Calculated properties

Q: What does rev-vdW-DF2 give for Nd2Cu2Hg (space group Cmmm) (remark: 4f moments left out)?
A: The net magnetic moment μ is 0.00 μ_B/atom.

Experiment gives ZnSiAs2 (I-42d) a thermal conductivity of 14 W/(m K) (300 K).
Task: estimate the Boltzmann equation in the hybrid HSE06 result for chalcopyrite zinc silicon diarsenide (space group I-42d, tetragonal).
Answer: relative weight of the Wigner coherence term in κ_lat at room temperature (BTE with the HSE06 hybrid functional) 0.75 %, ratio of κL along the most conductive direction to that along the least conductive at room temperature (Boltzmann transport, HSE06) 1.02, HSE06 Boltzmann-transport lattice thermal conductivity κl along the poorest-conducting direction at room temperature 20.75 W/mK, average phonon linewidth-to-frequency ratio at room temperature from the Boltzmann transport equation with HSE06 0.48 %, average lattice thermal conductivity at room temperature from the Boltzmann transport equation (HSE06) 21.09 W/mK and HSE06 mean lattice thermal conductivity κ_lat at room temperature including boundary scattering in 20 nm grains 3.6 W/mK